- Na3Sn2F6Cl in R-3c, Ca dopant on a Na site (Ca_Na) (site 2 of 2), substituted fraction x = 1/6: TPSSh (remark: doubtful: the cells may be in different spin or electronic states, so their differences needn't come from the stated change) computed largest eigenvalue gap in the neighborhood of the Fermi level 1.951 eV, total spin moment ms of the cell 0.000 Bohr magnetons, largest atomic spin magnetic moment 0.000 Bohr magnetons [expt.: undoped Na3Sn2F6Cl (R-3c): optical gap 3.88 eV (UV-vis-NIR diffuse reflectance edge)]